Q: What does DFT (r2SCAN) give for Mo$_{2}$Si (I4/mcm, no. 140)?
A: The a is 5.933 Å, the c-axis length is 4.918 Å, the calculated density is 8.440 g/cc, the mean distance to the closest neighbouring atom is 2.521 Å, the minimum first-shell distance around Mo is 2.552 Å and the d$_{max}$ from Mo to its first coordination shell is 3.162 Å.

Task: estimate the DFT (r2SCAN) result for Ba$_{2}$CuNiGe$_{6}$ (Amm2, no. 38).
Answer: a 6.385 Å, lattice parameter b 6.397 Å, c-axis length 10.16 Å, calculated density 6.661 g/cc, mean distance to the closest neighbouring atom 2.638 Å and minimum first-shell distance around Ge 2.412 Å

Q: What does DFT (r2SCAN) give for Ti$_{2}$InC (P6$_{3}$/mmc, no. 194) (-2.25% uniaxial strain along [0001])?
A: The a is 3.143 Å, the c-axis length is 13.82 Å, the calculated density is 6.251 g/cc, the mean distance to the closest neighbouring atom is 2.334 Å, the minimum first-shell distance around Ti is 2.121 Å and the d$_{max}$ from Ti to its first coordination shell is 2.121 Å.
In the lab, unstrained Ti2InC (P63/mmc) shows a = 3.134, c = 14.077 Å (polycrystal, X-ray diffraction) and a density of 6.2 g/cm³ (theoretical density from lattice parameters).

Q: What does hybrid DFT (HSE06) give for Cu2SiS3 (Imm2)?
A: The a is 3.623 Å, the lattice parameter b is 11.00 Å, the c-axis length is 5.364 Å, the calculated density is 3.906 g/cc, the mean distance to the closest neighbouring atom is 2.184 Å and the minimum first-shell distance around Si is 2.085 Å.
When Cu2SiS3 (tetragonal) is measured, the density is 3.63 g/cm³ (300 K, low-temperature allotrope).

Task: estimate the DFT (r2SCAN) result for B$_{2}$PAs (P$\bar{4}$m2, no. 115) (at 16 GPa).
Answer: a 3.199 Å, c-axis length 4.528 Å, calculated density 4.570 g/cc, mean distance to the closest neighbouring atom 1.943 Å, minimum first-shell distance around B 1.926 Å and d$_{max}$ from B to its first coordination shell 1.994 Å

Task: estimate the DFT (r2SCAN) result for TaRh$_{2}$B$_{4}$ (Immm, no. 71) (+1.5% uniaxial strain along [001]).
Answer: a 3.116 Å, lattice parameter b 3.263 Å, c-axis length 13.11 Å, calculated density 10.72 g/cc, mean distance to the closest neighbouring atom 2.029 Å and minimum first-shell distance around B 1.828 Å

Q: What does DFT (r2SCAN) give for Al3Cu3NbTa (P4mm)?
A: The a is 3.845 Å, the c-axis length is 7.917 Å, the calculated density is 7.738 g/cc and the mean distance to the closest neighbouring atom is 2.632 Å.

Q: What does DFT (r2SCAN) give for InGaAl2O6 (R-3) (-1% uniaxial strain along [0001])?
A: The a is 5.089 Å, the c-axis length is 13.95 Å, the calculated density is 5.327 g/cc, the mean distance to the closest neighbouring atom is 1.897 Å, the minimum first-shell distance around Al is 1.854 Å and the d$_{max}$ from Al to its first coordination shell is 2.042 Å.

Q: What does DFT (r2SCAN) give for VMn$_{2}$ (I4/mmm, no. 139)?
A: The a is 2.824 Å, the c-axis length is 8.483 Å, the calculated density is 7.897 g/cc and the mean distance to the closest neighbouring atom is 2.440 Å.

Task: estimate the DFT (r2SCAN) result for V$_{2}$WMo (Fm$\bar{3}$m, no. 225) (at 3 GPa).
Answer: a 6.098 Å, calculated density 11.18 g/cc, mean distance to the closest neighbouring atom 2.641 Å, minimum first-shell distance around W 2.641 Å, d$_{max}$ from W to its first coordination shell 2.641 Å and ΔV/V -1.174 %

Task: estimate the DFT (r2SCAN) result for GeSi$_{4}$C$_{4}$Sn (I$\bar{4}$, no. 82) (+0.75% uniaxial strain along [001]).
Answer: a 7.414 Å, c-axis length 4.792 Å, calculated density 4.435 g/cc, mean distance to the closest neighbouring atom 1.983 Å, minimum first-shell distance around Si 1.917 Å and d$_{max}$ from Si to its first coordination shell 1.937 Å

Q: What does DFT (r2SCAN) give for spinel Ge$_{2}$SiN$_{4}$ (+3% biaxial strain in the (111) plane)?
A: The a is 8.197 Å, the calculated density is 5.538 g/cc, the mean distance to the closest neighbouring atom is 1.879 Å, the minimum first-shell distance around Ge is 2.015 Å, the d$_{max}$ from Ge to its first coordination shell is 2.019 Å and the strain perpendicular to the (111) plane is -0.811 %.

Q: What does DFT (r2SCAN) give for rock-salt SrPo?
A: The a is 6.857 Å, the calculated density is 6.110 g/cc, the mean distance to the closest neighbouring atom is 3.429 Å and the mean bond length at the Po site for 6-fold coordination is 3.429 Å.
Experimentally, it has a = 6.796 Å (diffraction) and a density of 6.3 g/cm³ (halite type).

Task: estimate the DFT (r2SCAN) result for Cu$_{2}$CdSnSSe$_{3}$ (Cm, no. 8) (+3% uniaxial strain along [010]).
Answer: a 8.181 Å, lattice parameter b 8.428 Å, c-axis length 6.874 Å, calculated density 5.447 g/cc, mean distance to the closest neighbouring atom 2.407 Å and minimum first-shell distance around Cu 2.290 Å

Q: What does DFT (r2SCAN) give for ZnAl$_{2}$Te$_{4}$ (P$\bar{4}$2m, no. 111)?
A: The a is 5.943 Å, the c-axis length is 6.100 Å, the calculated density is 4.853 g/cc and the mean distance to the closest neighbouring atom is 2.647 Å.
When ZnAl2Te4 (defect chalcopyrite (uncertain), I-4) is measured, the density is 4.95 g/cm³.

Q: What does HSE06+D3 give for CH3Cl (Cmc21) (at 1.5 GPa)?
A: The a is 6.087 Å, the lattice parameter b is 4.862 Å, the c-axis length is 7.250 Å, the calculated density is 1.563 g/cc, the mean distance to the closest neighbouring atom is 1.222 Å and the minimum first-shell distance around Cl is 1.770 Å.

Task: estimate the DFT (r2SCAN) result for SnGe2C (Pmm2) (remark: doubtful: the k-mesh, or the interpolation on it, may be too coarse).
Answer: a 3.301 Å, lattice parameter b 4.053 Å, c-axis length 5.725 Å and mean bond length at the C site for 2-fold coordination 1.997 Å

Task: estimate the DFT (r2SCAN) result for TaSi (Pnma) (+1% uniaxial strain along [001]).
Answer: a 6.390 Å, lattice parameter b 3.807 Å, c-axis length 5.001 Å, calculated density 11.41 g/cc, mean distance to the closest neighbouring atom 2.504 Å and minimum first-shell distance around Ta 2.595 Å

Task: estimate the DFT (r2SCAN) result for Si$_{3}$Ge$_{7}$ (R3m, no. 160) (-2% biaxial strain in the (0001) plane).
Answer: a 3.880 Å, c-axis length 48.82 Å, calculated density 4.638 g/cc, mean distance to the closest neighbouring atom 2.390 Å, minimum first-shell distance around Ge 2.383 Å and d$_{max}$ from Ge to its first coordination shell 2.444 Å

Task: estimate the DFT (r2SCAN) result for GeSiC (P3m1, no. 156).
Answer: a 3.346 Å, c-axis length 8.673 Å, calculated density 4.453 g/cc, mean distance to the closest neighbouring atom 1.967 Å, minimum first-shell distance around Ge 1.977 Å and d$_{max}$ from Ge to its first coordination shell 2.041 Å

Q: What does DFT (r2SCAN) give for LaSc$_{2}$Zn (P4/mmm, no. 123)?
A: The a is 3.377 Å, the c-axis length is 8.681 Å, the calculated density is 4.934 g/cc and the mean distance to the closest neighbouring atom is 3.011 Å.

Task: estimate the DFT (r2SCAN) result for BaSrHf2O6 (R3) (at 5 GPa).
Answer: a 5.635 Å, c-axis length 16.16 Å, calculated density 7.599 g/cc, mean distance to the closest neighbouring atom 2.131 Å, minimum first-shell distance around O 2.032 Å and d$_{max}$ from O to its first coordination shell 2.140 Å

Q: What does hybrid DFT (HSE06) give for NaBO$_{2}$ (Cmc2$_{1}$, no. 36) (+1.5% uniaxial strain along [010])?
A: The a is 4.017 Å, the lattice parameter b is 11.73 Å, the c-axis length is 4.456 Å, the calculated density is 2.082 g/cc, the mean distance to the closest neighbouring atom is 1.581 Å and the minimum first-shell distance around Na is 2.281 Å.
In the lab, unstrained NaBO2 (R-3c) shows a density of 2.46 g/cm³ (298 K).

Q: What does hybrid DFT (HSE06) give for AcCuTeO$_{6}$ (P312, no. 149)?
A: The a is 5.157 Å, the c-axis length is 5.394 Å, the calculated density is 6.873 g/cc and the mean distance to the closest neighbouring atom is 1.992 Å.

Q: What does DFT (r2SCAN) give for MgInGaO$_{4}$ (R3m, no. 160) (-1% biaxial strain in the (0001) plane)?
A: The a is 3.309 Å, the c-axis length is 25.53 Å, the calculated density is 5.615 g/cc, the mean distance to the closest neighbouring atom is 1.980 Å, the minimum first-shell distance around O is 1.912 Å and the d$_{max}$ from O to its first coordination shell is 2.183 Å.

Q: What does DFT (PBEsol) give for MgSn5Te6 (C2/m)?
A: The a is 7.629 Å, the lattice parameter b is 13.23 Å, the c-axis length is 7.651 Å, the calculated density is 6.311 g/cc, the mean distance to the closest neighbouring atom is 3.060 Å and the lattice parameter β (conventional cell) is 109.5 degrees.

Task: estimate the DFT (r2SCAN) result for Al3PSb2 (I-4m2).
Answer: a 4.203 Å, c-axis length 17.82 Å, calculated density 3.751 g/cc, mean distance to the closest neighbouring atom 2.545 Å, minimum first-shell distance around P 2.452 Å and d$_{max}$ from P to its first coordination shell 2.452 Å

Q: What does DFT (r2SCAN) give for Ta2PtPd (Cmmm) (+1.5% biaxial strain in the (001) plane)?
A: The a is 5.698 Å, the lattice parameter b is 8.318 Å, the c-axis length is 2.774 Å, the calculated density is 16.76 g/cc, the mean distance to the closest neighbouring atom is 2.774 Å and the minimum first-shell distance around Pt is 2.774 Å.

Task: estimate the hybrid DFT (HSE06) result for In$_{2}$Al$_{2}$P$_{3}$As (R3m, no. 160) (-1.5% biaxial strain in the (0001) plane).
Answer: a 3.991 Å, c-axis length 40.21 Å, calculated density 4.054 g/cc, mean distance to the closest neighbouring atom 2.433 Å, minimum first-shell distance around In 2.496 Å and d$_{max}$ from In to its first coordination shell 2.612 Å

Task: estimate the DFT (r2SCAN) result for TiMo$_{3}$CN$_{3}$ (P3m1, no. 156).
Answer: a 2.866 Å, c-axis length 11.24 Å, calculated density 8.094 g/cc and mean distance to the closest neighbouring atom 2.154 Å

Task: estimate the DFT (PBEsol) result for chalcopyrite CuAlS2 (I-42d) (at 2 GPa).
Answer: a 5.219 Å, c-axis length 10.39 Å, calculated density 3.628 g/cc, mean distance to the closest neighbouring atom 2.255 Å, minimum first-shell distance around Al 2.253 Å and d$_{max}$ from Al to its first coordination shell 2.253 Å
As measured, CuAlS2 (I-42d) at ambient pressure has a = 5.312, c = 10.42 Å (diffraction). As measured, CuAlS2 (chalcopyrite, I-42d) at ambient pressure has a density of 3.47 g/cm³.

Q: What does DFT (r2SCAN) give for pyrite-type SiO$_{2}$ (Pa$\bar{3}$, no. 205) (at 6 GPa)?
A: The a is 4.419 Å, the calculated density is 4.625 g/cc, the mean distance to the closest neighbouring atom is 1.806 Å, the minimum first-shell distance around Si is 1.806 Å, the d$_{max}$ from Si to its first coordination shell is 1.806 Å and the ΔV/V is -1.638 %.
Measurements on SiO2 (amorphous, fused quartz) at ambient pressure find a density of 2200 kg/m³ (298 K).